[DFT-r2SCAN] Hf3CN2 in #12: lattice parameter a = 5.585 Å, unit cell dimension b = 9.700 Å, unit-cell parameter c = 3.228 Å
[DFT-PBE] FeB4 in Pnnm, (001) surface, 4.5 Å film (remark: doubtful): calculated bandgap = 0.00 eV [experiment: bulk FeB4 (Pnnm): band gap = 0 eV (a metal, no gap)]
[DFT-PBE] K2LaScNb4O12 in #139: volume = 13.1 Å³ per atom
[DFT-PBE] In3PSb2 in #156, neutral missing Sb atom (VSb) (site 1 of 2), 24-atom cell: average outward displacement of the defect's nearest neighbors = -0.215 Å, largest displacement of a host atom = 0.991 Å
[DFT-PBEsol] In3AlGaAs5 in #8, (010) facet, 6.3 Å film: electron affinity χ = 4.70 eV
[MACE-MPA-0 (machine-learned potential)] A15 Ti3Ir in #223, Pd at the Ir position (PdIr), 1 in 8: ΔE_sub = 0.95 eV
[PBE+D3(BJ)] hafnium(IV) oxide (HfO2) in #164, F at the O position (FO), 1 in 18 (remark: doubtful: the moment doesn't fit the electron count, so bands are partly filled on this k-mesh): total magnetic moment per cell = 0.861 μ_B, maximum local spin moment = 0.082 μ_B
[DFT-PBEsol] Lu2AlGaB8 in #38, neutral antisite Ga on the Lu sublattice (GaLu), 24-atom cell: DOS near E_F (about ±0.4 eV) = 0.159 states/eV per atom
[DFT-PBE] PtCu4, (001) film, about 13 Å thick ({110} on the underlying cubic axes), with Ni for the outermost Cu: DOS near E_F (about ±0.2 eV) = 0.996 states/eV per atom, DOS spin polarization near E_F = -55.71 %, maximum local spin moment = 0.609 μ_B
[DFT-PBEsol] Sn2GeGa5 in #156: lattice parameter a = 4.114 Å, unit-cell parameter c = 13.08 Å
[DFT-HSE06] titanium disulphide (TiS2) in #194, 2D slab, 4 layers: calculated bandgap = 0.92 eV [experiment: TiS2 (P-3m1): band gap = 1.0 eV (film, 1 layer, ARPES)]
[MS2] dicobalt boride (Co2B) in #140: DOS near E_F (about ±0.4 eV) = 0.560 states/eV per atom, DOS spin polarization near E_F = -39.48 %, maximum local spin moment = 1.352 μ_B [experiment: ordered moment = 0.764 μB (for Co, saturation magnetization)]
[MACE-MPA-0 (machine-learned potential)] Zr6C5N in #162: shear modulus (VRH average) = 143.1 GPa, E_VRH = 355.0 GPa, frequency of the highest optical mode at Γ in the computed cell = 656.5 1/cm, mixing enthalpy with respect to P63/mmc ZrN and P63/mmc ZrC = -26.04 meV atom⁻¹
[DFT (LDA)] α-trisilicon tetranitride, C at the N position (CN) (site 4 of 4), 1 in 16: lattice parameter a = 7.774 Å, unit-cell parameter c = 5.611 Å, average bond length at the dopant site (3 nearest neighbors) = 1.803 Å, atomic volume change ΔΩ/Ω_0 = 0.999 %
[DFT-PBE] Cd2SSe in #160, neutral antisite Se on the S sublattice (SeS), 28-atom cell: calculated widest band gap in the vicinity of the Fermi level = 0.908 eV, calculated energy separation between the highest filled and lowest empty states = 0.908 eV
[HSEsol] Al2CS in #160, N at the C position (NC), under -2% of biaxial strain in the (0001) plane (on the ordered crystal's own axes), 1 in 7: calculated widest band gap in the vicinity of the Fermi level = 1.704 eV, calculated energy separation between the highest filled and lowest empty states = 0.000 eV
[DFT-PBE] Hg3Zn5S8 in #156, Pb at the Hg position (PbHg) (site 3 of 3), 1 in 9: lattice parameter a = 3.976 Å, unit-cell parameter c = 26.66 Å, average bond length at the dopant site (4 nearest neighbors) = 2.773 Å, atomic volume change ΔΩ/Ω_0 = 1.141 %
[rev-vdW-DF2] CoNiBr4 in #12, 2D slab, 1 layer: formation energy = -0.49 eV atom⁻¹
[PBE+D3(BJ)] β-tritin tetranitride in #176, (0001) facet, 6.9 Å film: electron affinity χ = 5.40 eV
[HSE06@PBE] Na3SbS4 in I-43m, (001) surface, 7.1 Å film: ionisation energy = 7.16 eV
[Stillinger-Weber (force field)] CdZn2Se3 in #156: volume = 24.3 Å³ per atom
[DFT-PBEsol] AuCd in #187, (11-20) facet, 10.6 Å film: mean nearest-neighbour distance = 2.817 Å, distance between the top and bottom atomic planes of the slab = 9.278 Å, separation of the closest pair of atoms = 2.759 Å
[DFT-PBE] Al2NP in R3m, (11-20) surface, 6.9 Å film: mean nearest-neighbour distance = 1.980 Å, distance between the top and bottom atomic planes of the slab = 6.343 Å, separation of the closest pair of atoms = 1.828 Å
[rev-vdW-DF2] GeSb2SeTe3 in #160, 2D slab, 2 layers (remark: doubtful): workfunction = 5.24 eV